DFT results

Task: estimate the r2SCAN+rVV10 result for HfPtS4 (space group C2/m, monoclinic).
Answer: mean atomic volume 20.9 Å³/atom

Q: What does PBEsol give for wolframite-type ScTaO4?
A: The mean atomic volume is 11.6 Å³/atom.

Task: estimate the PET-OMAD-S (machine-learned potential) result for ordered InSb0.5As0.5 (space group R3m, rhombohedral).
Answer: mean atomic volume 31.4 Å³/atom

Q: What does MACE-MPA-0 (machine-learned potential) give for ordered In0.25Ga0.25Al0.5Sb (space group P3m1, trigonal) (P3m1 configuration, 10% heteroatomic pairs)?
A: The mean atomic volume is 31.4 Å³/atom.

Task: estimate the PBE+D3(BJ) result for 2H-WSSe (space group P63mc).
Answer: mean atomic volume 18.6 Å³/atom

Q: What does PBEsol give for ordered Ge2.5Si0.5N4 (space group F-43m, cubic)?
A: The mean atomic volume is 9.7 Å³/atom.

Q: What does PET-MAD-S 1.6 (machine-learned potential) give for Ba2ZrTiO6 (space group P4/mmm)?
A: The mean atomic volume is 13.8 Å³/atom.

Task: estimate the r2SCAN+rVV10+SOC result for t-Te.
Answer: mean atomic volume 34.4 Å³/atom
Experimentally, it has a volume of 34.00 Å³/atom (diffraction).